KCd3Cl7·4H2O (P21/m): calculated and measured properties

Volume. Calculations give 15.85 Å³/atom with r²SCAN+rVV10. Measurements give 16.45 Å³/atom (diffraction).